First-principles data

* BaSnPCl, sheet: GLLB-SC theoretical band gap 2.32 eV
* beta-NaFeO2-type zinc germanium nitride: HSE06@PBE theoretical band gap 3.00 eV; vs measured: band gap = 3.2 eV (powder, diffuse reflectance at room temperature)
* TaVO5 (P21/m), (010) surface, 9.3 Å film: r2SCAN theoretical band gap 1.44 eV
* trigonal SrGaSiH (P3m1), (11-20) face, t_film = 4.2 Å: r2SCAN theoretical band gap 0.81 eV
* trigonal Cu2ZrP2 (copper zirconium phosphide) (P-3m1), (0001) face, t_film = 18.3 Å: PBEsol theoretical band gap 0.00 eV
* tetragonal YScN2 (yttrium scandium nitride) (P4/mmm), (110) face, t_film = 21.3 Å: PBE (remark: doubtful: the gap is so narrow that the bands may be crossed or inverted) theoretical band gap 0.06 eV
* diamond-cubic Ge (Fd-3m): B3LYP theoretical band gap 0.47 eV
* monoclinic ZrO2 (P21/c), (010) surface, 10.5 Å film: LDA theoretical band gap 2.11 eV; vs measured: bulk ZrO2 (P21/c): band gap = 5.3 eV
* trigonal SiNb2N3 (P-3m1): PBE theoretical band gap 0.00 eV
* metacinnabar (mercury sulfide), (110) face, t_film = 18.7 Å: PBEsol (remark: doubtful: the gap is so narrow that the bands may be crossed or inverted) theoretical band gap 0.14 eV; vs measured: HgS (F-43m): optical gap = 0.54 eV (film, absorption edge from transmission and reflection)
* tetragonal ZrGeSb (P4/nmm): LDA theoretical band gap 0.00 eV
* B1 barium sulfide, (110) face, t_film = 13.7 Å: PBE0@PBE theoretical band gap 3.55 eV; vs measured: bulk BaS (Fm-3m): band gap = 3.78 eV